Formula  Space group  System  Method  Result  observed
NbAsP  P2/c  2 + 2 superlattice  TM  formation energy -0.7 eV/atom  -
Ga3P2As  I-4m2  -  GGA-PBEsol  hole mass (harmonic mean over directions) 0.166 m_e  -
SrY2S4  P2/m  -  r²SCAN  volume 27 Å³/atom  -
VMoB3  C2/m  2 + 2 superlattice  HSE  formation energy -0.7 eV/atom  -
NbN  P-62m  -  r²SCAN  volume 11 Å³/atom  NbN (Fm-3m): volume 10.52 Å³/atom (diffraction)
Zr4RhAg  Cmmm  -  r²SCAN  formation energy -0.3 eV/atom  -
FeRuN4  P2/m  1 + 1 superlattice  PET-OMat-S (machine-learned potential)  bulk modulus 272 GPa  -
PbSnTeSe  Pm  1 + 1 superlattice  r²SCAN  theoretical band gap 0.6 eV  -
RuBC  Pmm2  1 + 1 superlattice  MACE-MPA-0 (machine-learned potential)  bulk modulus 328 GPa  -
SnS2  I-42d  -  mBJ  electron effective mass 0.61 m_e  -
LaYIr2AlGa2  Cm  1 + 1 superlattice  GGA-PBEsol  density of states within about 0.4 eV of the Fermi level 0.524 states/eV per atom; highest zone-centre vibration of the computed cell 316.8 cm⁻¹  -
Fe4InGa  P-3m1  2 + 2 superlattice  HSE  magnetic moment 1.8 μB/atom  -
NbIrSi  F-43m  -  MS-B86bl  volume 17 Å³/atom  NbIrSi (Pnma): volume 14.76 Å³/atom (diffraction)
cubic LaAlO3  -  -  SevenNet-l3i5 (machine-learned potential)  formation energy -3.3 eV/atom  LaAlO3 (perovskite, R-3c): formation enthalpy -1801.6 kJ/mol (298 K)
Nb2Cd3Ir3  R-3m  2 + 2 superlattice  GGA-PBEsol  volume 17 Å³/atom  -
alpha-SnO  P4/nmm  -  LDA  density of states within about 0.4 eV of the Fermi level 0.055 states/eV per atom  -